{"compound": "UZn2P2O10", "space_group": "C2/m", "method": "PBEsol", "volume per atom [A^3/atom]": 12.8}
{"compound": "K2SeCl4I2", "space_group": "I4/mmm", "method": "LDA", "E_f [eV/atom]": -1.21}
{"compound": "SbTaO4", "space_group": "Cmc21, no. 36", "method": "r2SCAN", "calculated min. direct gap [eV]": 2.972, "lab value": "SbTaO4 (Pna21): band gap = 3.7 eV (powder, diffuse reflectance)"}
{"compound": "Mn3CoFe6Ni6", "space_group": "I4mm, no. 107", "system": "+3% uniaxial strain along [001]", "method": "MEAM (force field)", "volume per atom [A^3/atom]": 11.7}
{"compound": "BeZnHg3Te5", "space_group": "Pm, no. 6", "system": "-1% biaxial strain in the (001) plane", "method": "r2SCAN", "volume per atom [A^3/atom]": 31.0}
{"compound": "cinnabar-type HgSe", "system": "+2.4% shear strain between [11-20] and [1-100]", "method": "optB88-vdW", "m_e* [mₑ]": 0.60, "lab value": "unstrained HgSe (F-43m): electron mass = 0.03 m_e (density-of-states)"}
{"compound": "MgHgZn2TeSe3", "space_group": "Cc, no. 9", "method": "HSE06", "E_rel (reference: Cm ordering, 67% unlike pairs) [meV atom⁻¹]": -2.264}
{"compound": "Ge3C2", "space_group": "I-4m2, no. 119", "system": "at 2 GPa", "method": "r2SCAN+rVV10", "crystallographic density D_x [g cm⁻³]": 5.696, "average nearest-neighbor distance ⟨d_NN⟩ [Å]": 2.000, "minimum first-shell distance around C [Å]": 1.634, "longest C–X distance (X = first-shell neighbor) [Å]": 1.883, "volume strain ε_V [%]": -6.769}
{"compound": "Mn2HgGa", "space_group": "P4/mmm, no. 123", "method": "PET-OMat-S (machine-learned potential)", "remark": "without LO-TO splitting", "highest Γ-point phonon frequency [1/cm]": 219}
{"compound": "LaCu3O4", "space_group": "Pm-3n", "method": "MACE-MPA-0 (machine-learned potential)", "longitudinal sound velocity v_l (polycrystalline) [km s⁻¹]": 5.778, "speed of sound (shear waves, polycrystal) [km s⁻¹]": 2.817, "Θ_D (elastic) [K]": 409.0}
{"compound": "MoO2", "space_group": "Fm-3m, no. 225", "method": "BLYP", "remark": "doubtful: it includes the strain energy of another functional's geometry", "energy per atom referenced to the Pa-3 structure [meV atom⁻¹]": 27.55}
{"compound": "CH3Cl3Sn", "space_group": "Pnma, no. 62", "method": "HSE06+D3(BJ)", "calculated VBM–CBM gap [eV]": 5.16}
{"compound": "GaB2NSb2", "space_group": "P3m1, no. 156", "method": "r2SCAN", "volume per atom [A^3/atom]": 16.2}
{"compound": "ZrPt2Se6", "space_group": "C2/m, no. 12", "system": "+1.2% biaxial strain in the (001) plane", "method": "r2SCAN+D3(BJ)", "m_e* [mₑ]": 0.63}
{"compound": "ScNb2O6", "space_group": "P21", "system": "-1% uniaxial strain along [100]", "method": "PBEsol", "volume per atom [A^3/atom]": 11.7}
{"compound": "Cd3HgSeTe3", "space_group": "P3m1", "method": "MVS", "directionally averaged hole effective mass (harmonic mean) [mₑ]": 0.335}
{"compound": "Ti2Rh4NiPd", "space_group": "Cmmm, no. 65", "method": "r2SCAN", "remark": "doubtful: it includes the strain energy of another functional's geometry", "E_f [eV/atom]": -0.62}
{"compound": "ZrRuCoAl", "space_group": "F-43m", "method": "r2SCAN-L", "volume per atom [A^3/atom]": 14.6}
{"compound": "Sc4HfNi5", "space_group": "P4/mmm, no. 123", "method": "MACE-MPA-0 (machine-learned potential)", "modulus of rigidity (Hill average) [GPa]": 45.72, "E_Hill [GPa]": 120.4, "second-order elastic constant C11 [GPa]": 182.4, "second-order elastic constant C12 [GPa]": 75.52, "second-order elastic constant C13 [GPa]": 73.25, "second-order elastic constant C33 [GPa]": 175.8}
{"compound": "La2SnBr2", "space_group": "R-3m, no. 166", "method": "r2SCAN", "calculated min. direct gap [eV]": 0.662}
{"compound": "Cd2Pb2SeTe3", "space_group": "Amm2, no. 38", "method": "r2SCANh", "calculated VBM–CBM gap [eV]": 1.06}
{"compound": "TePCl", "space_group": "P3m1", "method": "LDA", "E_f [eV/atom]": -0.30}
{"compound": "Cu7In", "space_group": "Fm-3m, no. 225", "method": "LDA", "density of states N(E) averaged over approximately E_F ± 0.2 eV [states/eV per atom]": 0.240}
{"compound": "Mo5Ru", "space_group": "C2/m, no. 12", "method": "r2SCAN", "volume per atom [A^3/atom]": 15.5}
{"compound": "TiCu2Al", "space_group": "P63/mmc", "method": "EAM (force field)", "second-order elastic constant C44 [GPa]": 18.56, "ν (Hill average)": 0.388, "longitudinal sound velocity v_l (polycrystalline) [km s⁻¹]": 4.362, "speed of sound (shear waves, polycrystal) [km s⁻¹]": 1.869, "Θ_D (elastic) [K]": 252.3}
{"compound": "K4AuI2Cl", "space_group": "Imma", "method": "WC", "remark": "doubtful: it includes the strain energy of another functional's geometry", "E_f [eV/atom]": -1.39}
{"compound": "Ti3Sn", "space_group": "Pm-3m, no. 221", "system": "+2.4% biaxial strain in the (110) plane, other dimensions held", "method": "r2SCAN", "calculated VBM–CBM gap [eV]": 0.00}
{"compound": "InBiSb2S3Te3", "space_group": "Cm, no. 8", "system": "Cm order with 67% unlike pairs", "method": "vdW-DF3-opt1", "remark": "doubtful: it includes the strain energy of another functional's geometry", "energy relative to the Pm ordering [meV atom⁻¹]": -1.240}
{"compound": "Pd2Ga3", "space_group": "P63/mmc", "system": "on the lattice of Pd2Sn3", "method": "rMS-RPBEl", "remark": "doubtful", "density of states N(E) averaged over approximately E_F ± 0.2 eV [states/eV per atom]": 0.484}
{"compound": "ZrS", "space_group": "P4/nmm, no. 129", "system": "-3% biaxial strain in the (110) plane", "method": "LDA", "density of states N(E) averaged over approximately E_F ± 0.2 eV [states/eV per atom]": 0.661, "average v_F [10⁵ m/s]": 4.859}
{"compound": "Hf3Pd2Al3", "space_group": "P-62m, no. 189", "method": "r2SCAN+SOC", "density of states N(E) averaged over approximately E_F ± 0.2 eV [states/eV per atom]": 0.530}
{"compound": "V5CrFe4", "space_group": "P4/mmm, no. 123", "method": "r2SCAN", "remark": "doubtful; without LO-TO splitting", "highest Γ-point phonon frequency [1/cm]": 300}